DFT results

Mg2In6N in Fm-3m | PBEsol | density: 6.058 g/cm³ | mean distance to the nearest neighbour: 2.585 Å | lattice constant a: 9.375 Å | mean distance from the In site to its first shell of neighbours: 2.376 Å
Ir3Pt5 in P4/mmm | r2SCAN (remark: doubtful) | density of states within about 0.2 eV of the Fermi level: 1.553 states/eV per atom
Ca2Zn5Al2 in P4/mmm | PET-OMAD-S (machine-learned potential) | volume: 19.1 Å³/atom
wolframite-type nickel(II) tungstate, (010)-plane biaxial strain: -2% | HSE06 | computed band gap: 3.28 eV; vs measured: unstrained NiWO4 (monoclinic wolframite, P2/c): band gap = 3.0 eV (powder, 300 K, optical absorption)